formula; symmetry; system; functional; remark; result; experimental value
La2FeAlO6; I4/m; -; WC; not the ground state; max. atomic spin moment ms 4.004 μ_B; -
chromium silicon telluride; R-3, no. 148; -; r²SCAN+D3(BJ); -; max. atomic spin moment ms 3.318 μ_B; ordered moment 2.86 μB (layered rhombohedral, single crystal, for Cr, 2 K, dc magnetization)
Ac2ZnMnO6; C2/m, no. 12; -; DFT (PBEsol); -; max. atomic spin moment ms 2.490 μ_B; -
Cs2KMoBr3Cl3; Fmm2; -; r2SCAN meta-GGA; -; max. atomic spin moment ms 2.506 μ_B; -
K2NaCrH6; Fm-3m, no. 225; (110) surface plane, d_slab = 8.5 Å; GAM; -; max. atomic spin moment ms 3.136 μ_B; -
ZnVF5; C2/c, no. 15; -; MS0; -; max. atomic spin moment ms 1.872 μ_B; -
KSmPdO3; C2/m, no. 12; (100) surface plane, d_slab = 6.3 Å; PBEsol+SOC; -; "max. atomic spin moment ms 5.057 μ_B; maximum on-site orbital magnetic moment (absolute value) 1.753 μ_B"; -
FeSO4; Pmn21; (100) surface, 8.9 Å film; r2SCAN meta-GGA; "not the ground state; doubtful: the result may have an error that comes from the set-up or the analysis"; max. atomic spin moment ms 3.531 μ_B; -
americium(III) chloride; P63/m, no. 176; (10-10) surface plane, d_slab = 12.7 Å; r2SCAN meta-GGA; -; max. atomic spin moment ms 6.029 μ_B; -
MnBiO4; I41/amd, no. 141; (110) surface plane, d_slab = 10.2 Å; DFT-LDA; -; max. atomic spin moment ms 2.091 μ_B; -
MnO2; Fd-3m; (001) surface, 8.0 Å film; r²SCAN+rVV10; not the ground state; max. atomic spin moment ms 2.669 μ_B; -
LaFe3B4O12; R32, no. 155; -; PBEsol+U; not the ground state; max. atomic spin moment ms 4.329 μ_B; -
Hf3VS2Se6; Cm, no. 8; sheet, N = 2 layers; HSE06+D3(BJ); -; max. atomic spin moment ms 1.192 μ_B; -
CsUAuTe3; Cmcm, no. 63; -; HSE06 hybrid DFT; -; max. atomic spin moment ms 2.113 μ_B; -
KNa2NiO2; I4/mmm, no. 139; Mn substituting for Ni, 1 of 5 replaced; DFT (PBEsol); doubtful: two programs disagree under PBEsol; max. atomic spin moment ms 3.212 μ_B; -
RbMgCrF6; P312, no. 149; -; DFT-LDA; -; max. atomic spin moment ms 2.970 μ_B; -
Mg2Mo3O8; P63mc; Mn substituting for Mg (4-fold site), 1 in 4; AM05; doubtful: this method may have relaxed the cell to another structure than the given one; max. atomic spin moment ms 4.222 μ_B; -
K2H2MnOF5; P21/m, no. 11; neutral Mn self-interstitial, 44-atom supercell; DFT (PBEsol); "not the ground state; doubtful"; max. atomic spin moment ms 4.207 μ_B; -
ScCrS3; R-3, no. 148; -; optB88-vdW; -; max. atomic spin moment ms 2.961 μ_B; -
RbVBr3; P63/mmc, no. 194; -; HSEsol; -; max. atomic spin moment ms 2.671 μ_B; ordered moment 1.5 μB (hexagonal, for V, extrapolated to 0 K)
CuCr4AlSe8; F-43m, no. 216; -; DFT (PBEsol); -; max. atomic spin moment ms 2.925 μ_B; -
manganese telluride; I-4m2, no. 119; -; r²SCAN+SOC; -; "max. atomic spin moment ms 4.262 μ_B; maximum on-site orbital magnetic moment (absolute value) 0.023 μ_B"; MnTe (NiAs type, P63/mmc): ordered moment 5 μB (for Mn)
Cs2MnBr6; Fm-3m, no. 225; (110) surface plane, d_slab = 11.2 Å; r2SCAN meta-GGA; -; max. atomic spin moment ms 3.277 μ_B; -
La2FePdO6; R-3, no. 148; (11-20) surface plane, d_slab = 5.6 Å; r²SCAN+rVV10; not the ground state; max. atomic spin moment ms 3.042 μ_B; -